1. L12 Cu₃Ag: anisotropic Eliashberg theory in r2SCAN superconducting temperature by anisotropic Eliashberg theory in r2SCAN, with any correction for spin-orbit coupling 0.0 K
2. PbLa₄Ti₄O₁₅ in No. 165: r2SCAN, of the electrons alone, at long wavelengths birefringence 0.148, refractive index 2.422
3. C-type La₂O₃: DFT (r2SCAN) volume 18 Å³ per atom [measured: volume 18.62 Å³/atom (diffraction)]
4. CsHg₃Cd₃GeAs₃Se₁₂ in No. 146, (011̄2) slab: r2SCAN+rVV10 (remark: may be polar) surface energy 0.5 J/m²
5. SiPF₇ in No. 1, (11̄1) slab: r2SCAN+rVV10 surface energy 0.1 J/m²
6. TbGaH₂ in No. 63: DFT (r2SCAN) density 7.96 g/cm³, states at Fermi level 0.104 per eV per atom
7. Zn7Al2(Br2)2(OH)14Cl2F4 in P-1: r2SCAN+rVV10 bulk modulus 40 GPa
8. MgGa₂SiAs₄ in No. 121: HSEsol (remark: without LO-TO splitting) top optical phonon 401 cm⁻¹
9. Pd₂B in No. 225: DFT (r2SCAN) net moment 0.0 μB per atom
10. ThC₂ in No. 139: DFT (r2SCAN) density 9.19 g/cm³, energy above competing phases 37 meV/atom, cohesive energy 7.41 eV/atom, states at Fermi level 0.43 per eV per atom [measured: ThC2 (monoclinic, C2/c): density 8.96 g/cm³, cohesive energy 7.35 eV per atom (atomization energy from thermochemical data at 298 K)]
11. ScTaO₄ in No. 65, (010) slab: DFT (r2SCAN) ionization potential 7.3 eV
12. KSn2Br5 in I4/mcm, (112) surface: r2SCAN+rVV10 surface energy 0.2 J/m²
13. Co3TiO8 in P21/c: DFT (r2SCAN) volume 9 Å³ per atom
14. LiAlC in No. 62, carriers: electrons: a thermal average over PBEsol's bands (fitted to HSE06's) electrons' conductivity mass on HSE06's bands 0.320 mₑ
15. Cs5RbIn2Bi2As2 in C2/m: r2SCAN+rVV10 energy of formation -0.6 eV per atom
16. ZnIn3SnP5 in C222: DFT (r2SCAN) net moment 0.0 μB per atom
17. LaCuO3 in Cmme, (011) surface: r2SCAN+U surface energy 0.7 J/m²
18. MnBe₃ in No. 194: DFT (r2SCAN) shear modulus 63 GPa, Young's modulus 161 GPa
19. RuMo2Se4 in P-1, (101) surface: r2SCAN+rVV10 surface energy 0.6 J/m²
20. Ag₂SiTe₃ in No. 9, temperature: 600, bands: hse06, carriers: holes, doping: 19: AMSET without the carriers' screening of phonons (r2SCAN's bands fitted to HSE06's, with spin-orbit coupling) rate at which polar phonons scatter holes in the pure crystal at 600 K 63.1 per ps, Seebeck coefficient with 10¹⁹ holes per cm³ at 600 K by AMSET 346 μV/K
21. Al2TeO6 in Pbcn: DFT (r2SCAN) volume 9 Å³ per atom
22. Sr₂ZrNbO₆ in No. 14: r2SCAN, from the Fermi surface mean plasma frequency 2.45 eV
23. PON in No. 9: hybrid DFT (HSE06) calculated band gap 6.7 eV
24. Lu₂I₅Cl in No. 22: DFT (r2SCAN) density 3.91 g/cm³, energy above competing phases 23 meV/atom, cohesive energy 3.74 eV/atom